We ran PBEsol+U on MgZn2O3 in I-4m2 (+2% biaxial strain in the (001) plane) and found that its calculated smallest direct gap is 1.882 eV. As measured, MgZn2O3 (alloy, P63mc) has a band gap of 3.99 eV (film, optical transmission).
We ran MS2 on In6ScZr in #123 and found that its D(E) averaged from about 0.2 eV below to about 0.2 eV above E_F is 0.393 states/eV per atom.
When ordered In0.5Ga0.5VO4 in #12 is calculated with AM05 (remark: doubtful: it includes the strain energy of another functional's geometry), the alloy formation enthalpy from the Cmcm parent compounds InVO4 and GaVO4 is -1.246 meV/atom.
We ran WC on Al2WZn in #119 and found that its calculated VBM–CBM gap is 0.00 eV.
We ran HSE06 on As2MoTa in #44 (-2% biaxial strain in the (100) plane) and found that its D(E) averaged from about 0.2 eV below to about 0.2 eV above E_F is 0.263 states/eV per atom and its mean magnitude of the group velocity on the Fermi surface is 6.075 10⁵ m/s.
We ran LDA+U on TiO3 in P63/mmc and found that its volume per atom is 14.0 Å³ per atom.
When Li2AlBS4 in I-4 is calculated with r2SCAN, the volume per atom is 17.4 Å³ per atom.
We ran vdW-DF3-opt1 on zinc-blende ZnS in F-43m (-0.8% biaxial strain in the (110) plane) and found that its volume per atom is 19.1 Å³ per atom. Experimentally, unstrained ZnS (F-43m) has a volume of 19.84 Å³/atom (diffraction).
We ran HSE06 on Ba3Ga4O9 in #166 and found that its calculated VBM–CBM gap is 3.82 eV.
When vanadium diselenide (VSe2) in #160 (at 1 GPa) is calculated with HSE06+D3(BJ), the calculated VBM–CBM gap is 0.44 eV.
We ran B3LYP on AlAs3Ga3N in #6 (-0.5% biaxial strain in the (001) plane) and found that its volume per atom is 19.9 Å³ per atom.
We ran r²SCAN+SOC on BaGa2Se2Te2 in #66 and found that its volume per atom is 33.1 Å³ per atom.
When CrFe2Pd2 in #139 (at 3 GPa) is calculated with PBEsol+DMFT, the largest local d moment surviving at long times in the paramagnet is 2.300 Bohr magnetons and the maximum equal-time d-shell moment is 2.860 Bohr magnetons.
When BeZn2Se3 in P3m1 (at 1 GPa) is calculated with PBEsol+U+D3(BJ)-ATM, the frequency of the lowest Γ-point optical mode (negative values denote imaginary frequencies) is 46.98 1/cm, the one-third of the trace of the high-frequency dielectric tensor is 6.707, the n_∞ (orientational average) is 2.590 and the optical anisotropy Δn (n_e − n_o) is 0.026. When BeZn2Se3 (alloy, F-43m) at ambient pressure is measured, the refractive index is 2.4187 (ellipsometry in the visible).
We ran PBEsol on Ag4BaMg2 in #139 and found that its frequency of the lowest Γ-point optical mode (negative values denote imaginary frequencies) is 65.15 1/cm, its ρ_ph(300 K) in the ab plane is 15.98 μΩ·cm, its ρ_c (phonon-limited, 300 K) is 17.64 μΩ·cm, its electron-phonon coupling parameter is 0.241 and its electronic MFP λ_e (T = 300 K) is 13.09 nm.
We ran PET-OMAD-S (machine-learned potential) on rock-salt YN in Fm-3m (+3% uniaxial strain along [001], other dimensions held) and found that its frequency of the lowest Γ-point optical mode (negative values denote imaginary frequencies) is 117.9 1/cm.
When AlGaMgS2SeTe in #1 is calculated with vdW-DF3-opt2, the formation energy from the elements is -0.92 eV per atom.
We ran LDA on CsCuSe in #63 (-2.4% uniaxial strain along [100]) (remark: without LO-TO splitting) and found that its ω_max(Γ) is 347 1/cm.
When BaI6Sr2 in #166 is calculated with r2SCAN (remark: doubtful: it includes the strain energy of another functional's geometry), the formation energy from the elements is -2.13 eV per atom.
We ran r²SCAN+D3(BJ) on scandium oxybromide (ScOBr) in #59 and found that its length of lattice vector a is 3.546 Å, its lattice constant b is 3.937 Å, its lattice parameter c is 8.671 Å, its density is 3.865 g/cc, its average nearest-neighbour interatomic distance is 2.265 Å and its average bond length from Sc to its 4 closest atoms is 2.106 Å. As measured, it has a = 3.551, b = 3.954, c = 8.7 Å (on the paper's own axes).
We ran PBEsol on GeSi2 in #164 (+3% biaxial strain in the (0001) plane) (remark: without LO-TO splitting) and found that its ω_max(Γ) is 465 1/cm.
When AsCuNa2S4 in #121 is calculated with r²SCAN+SOC (remark: doubtful: it includes the strain energy of another functional's geometry), the formation energy from the elements is -0.62 eV per atom.
We ran r2SCAN on tin niobate (SnNb2O6) in #15 (-3% biaxial strain in the (001) plane) and found that its volume per atom is 12.6 Å³ per atom. Experimentally, unstrained SnNb2O6 (C2/c) has a volume of 12.87 Å³/atom (diffraction).
When Al4SiC4 in P63mc (+1% uniaxial strain along [1-100]) is calculated with PBE0 (remark: without LO-TO splitting), the ω_max(Γ) is 931 1/cm.
We ran LDA on FI2KSn in #11 and found that its hole conductivity effective mass (directional harmonic mean) is 0.828 m0.
We ran r2SCAN on ordered TiTa0.5Nb0.5Cu4 in #12 (+2% biaxial strain in the (010) plane, other dimensions held) and found that its D(E) averaged from about 0.4 eV below to about 0.4 eV above E_F is 0.436 states/eV per atom, its strain energy E_s is 12.80 meV/atom and its mean in-plane stress (negative in compression) is 7.455 GPa.
We ran M06-HF on Cu2ZnSnS2Se2 in Fmm2 and found that its calculated smallest direct gap is 6.333 eV.
We ran HSE06 on ordered In0.5Al0.5P0.5As0.5 in #25 (+1.5% uniaxial strain along [001], other dimensions held) and found that its calculated smallest direct gap is 1.549 eV, its strain energy E_s is 1.780 meV/atom and its uniaxial stress (tension positive) is 1.565 GPa.
We ran PBEsol on FeGa2Te4 in #111 (remark: not the ground state) and found that its volume per atom is 29.1 Å³ per atom.
We ran r²SCAN+rVV10+SOC on AgGe2S4Y in #10 and found that its calculated VBM–CBM gap is 0.60 eV.
We ran TM on ordered Ba0.25Sr0.75O in #65 and found that its volume per atom is 18.2 Å³ per atom.
When RuTi2Zn in #123 is calculated with r2SCAN, the length of lattice vector a is 3.088 Å, the lattice parameter c is 6.217 Å, the density is 7.342 g/cc and the average nearest-neighbour interatomic distance is 2.666 Å.